First-principles data

Crystal  Symmetry  System  Method  Remark  Result  experiment
tetragonal copper aluminum bromide CuAlBr4  P-42c  -  HSE06  -  calculated band gap 3.99 eV  optical gap 4.39 eV (powder, diffuse reflectance onset)
cubic Ni20GaGe2B6(110) surface  Fm-3m  NM calculation  r2SCAN  -  surface energy per unit area 2.32 J/m^2  -
Al3Te2S  Cm  -  HSEsol  -  formation energy -0.63 eV atom⁻¹  -
rhombohedral In2Te2Se  R-3m  -  HSE06  -  calculated band gap 0.00 eV  -
triclinic iron oxide Fe5O6  P1  -  r2SCAN+U+rVV10  -  volume per atom 10.5 Å^3/atom  -
Bi2Ir2O7 pyrochlore  -  -  r2SCAN  -  magnetic moment 0.00 μB/atom  -
VO(AsO4)  P42/mbc  -  r2SCAN+rVV10  -  magnetic moment 0.00 μB/atom  -
hexagonal AgIn5Hf2(BO3)8  P6_3/m  -  r2SCAN  -  magnetic moment 0.00 μB/atom  -
hexagonal lithium magnesium antimonide LiMgSb  P6_3mc  -  r2SCAN+rVV10  -  incompressibility 34 GPa  -
orthorhombic calcium bismuth oxide Ca2Bi2O7(010) surface  Imma  -  r2SCAN  perhaps lowered by a distortion  surface energy per unit area 1.20 J/m^2  -
tetragonal ZnP3Br2  I-42d  -  r2SCAN  -  volume per atom 33.5 Å^3/atom  -
SnGe6As  P-3m1  -  r2SCAN+rVV10  -  shear modulus 41 GPa; Young's modulus 100 GPa  -
orthorhombic Ca3SbN  Cmcm  -  r2SCAN  the magnetic order is undecided  maximum local magnetic moment 0.07 μB; volume magnetization μ0M 0.05 T; absolute spin polarisation at the Fermi level 77 %  -
K15MgIn15SnO32  Cm  -  r2SCANh  -  magnetic moment 0.00 μB/atom  -
rhombohedral thorium carbide Th2C  R-3m  -  r2SCAN+rVV10  -  volume per atom 24.6 Å^3/atom  -
orthorhombic lithium bismuth oxide LiBi3O8  Immm  -  r2SCAN+rVV10  -  volumetric mass density 8.21 g/cm^3; energy relative to the most stable decomposition products 99 meV/atom; atomisation energy per atom 3.75 eV atom⁻¹; density of states at the Fermi level 0.04 per eV per atom  -
Cs3Ba2Ca8Ge4As2  I4/mmm  -  r2SCAN+rVV10  the magnetic order is undecided  magnetic moment 0.04 μB/atom  -
tetragonal Cd16PbGe15As32  P-4  -  HSEsol  -  volumetric mass density 5.72 g/cm^3; energy relative to the most stable decomposition products 9 meV/atom  -
trigonal Sc5Ta3B4C6  P3m1  -  r2SCAN  -  volume per atom 11.2 Å^3/atom  -
monoclinic samarium tungsten molybdenum oxide Sm6WMo5O18  P2_1  -  r2SCAN+U  -  volumetric mass density 8.00 g/cm^3; energy relative to the most stable decomposition products 34 meV/atom  -
Cu2CdSnSe2S2  C2  Ni on Cu's site  the study of a defect (r2SCAN, along one configuration coordinate)  -  acceptor emission bandwidth at RT 0.18 eV  -
Cs6Sb2Se7  P21/m  -  HSE06+D3  -  calculated min. direct gap 2.14 eV; calculated Eg (with SOC) 2.08 eV; volumetric mass density 4.51 g/cm^3; energy relative to the most stable decomposition products 19 meV/atom  -
cubic LiCuNiMn3O8  P2_13  -  r2SCAN+U  -  incompressibility 156 GPa  -
orthorhombic Cu3OCl2  Imm2  -  r2SCAN  -  magnetic moment 0.17 μB/atom  -